Calculations on Sr2BiSbO6 (R-3) (at 2 GPa) with LDA yield a volume of 14.0 Å³/atom. Calculations on CuAu-type InGaP2 (uniaxially strained by -1% along [001]) with GFN1-xTB (tight binding) yield a volume of 24.0 Å³/atom. Calculations on post-perovskite CaSnO3 (uniaxially strained by +1% along [100]) with PBEsol yield a volume of 12.2 Å³/atom. As measured, unstrained CaSnO3 (Pm-3m) has a volume of 10.97 Å³/atom (diffraction). With AM05, we obtain for zincblende CdSe (F-43m) (under biaxial strain of +1% in the (110) plane) a volume of 29.0 Å³/atom. In experiments on unstrained CdSe (P63mc), the volume is 28.05 Å³/atom (diffraction). Calculations on CdMg3S4 (R-3m) with r2SCAN+rVV10+SOC yield a volume of 18.1 Å³/atom. With MS1, we obtain for Ba2TiSnO6 (Fm-3m) (at 6 GPa) a volume of 13.1 Å³/atom. Calculations on CaAgBi (P63mc) with LDA yield a volume of 24.7 Å³/atom. With PBEsol, we obtain for Ta2VMoGa2 (P-4m2) a volume of 15.4 Å³/atom. With r2SCAN, we obtain for Hf2ZrIr6Pt3 (C2/m) (under biaxial strain of +0.75% in the (001) plane) a volume of 15.7 Å³/atom. With PBEsol, we obtain for Zn4SSe3 (I-42m) (uniaxially strained by +1% along [001]) a volume of 21.6 Å³/atom. Calculations on K2LiSb (F-43m) with HSE06 yield a volume of 30.6 Å³/atom. With PBEsol, we obtain for Pt3Ni2Cd (P4/mmm) a volume of 14.1 Å³/atom. Calculations on ScSi2 (P21/m) with LDA yield a volume of 15.9 Å³/atom. Experimentally, ScSi2 (P6/mmm) has a volume of 14.97 Å³/atom (diffraction). With r2SCAN+SOC, we obtain for BaPt4Cd (F-43m) a volume of 19.5 Å³/atom. Calculations on HgZn3Se3Te (R3m) with HSE06 yield a volume of 26.1 Å³/atom. Calculations on TiNbMoSi5 (P4/mmm) with r2SCAN yield a volume of 14.4 Å³/atom.